DFT results

formula	symmetry	system	method	result	experiment
Ba3TiS5	Pnma	-	r2SCAN+rVV10 with independent particles and HSE06's gap	electronic permittivity by independent particles 5.35	-
K2Pd2In	P4/nmm	wavelength: 633, thickness: 10	DFT (r2SCAN)	contrast of the reflectance between polarisations at 633 nm 1 points; mean absorption of a small sphere in water from 400 to 700 nm 68.1 μm² per μm³; mean absorption of a small sphere in water from 700 to 1350 nm 12.4 μm² per μm³; mean ε2 of the transitions between bands from 800 to 2500 nm 9.5	-
BaCaMgN2	P3m1	-	DFT-PBEsol	density 4.31 g/cm³	-
Sr8H8I5Br3	Pm	-	DFT (r2SCAN)	calculated least direct gap 3.96 eV	-
K2BaSbH	P4/mmm	-	hybrid DFT (HSE06)	net magnetic moment 0.00 μB/atom	-
Li4Ba3SrF12	Im-3m	-	PBEsol, of the electrons alone, at long wavelengths	refractive index 1.625; birefringence 0.000	-
NaTl-type NaIn	-	-	r2SCAN, at 300 K with vibrations	volume at 300 K with vibrations by r2SCAN 25.33 Å³ per atom	volume = 24.63 Å³/atom (diffraction)
Rb2Cd3O4	C2/c	-	DFT (r2SCAN)	formation energy -1.25 eV/atom	-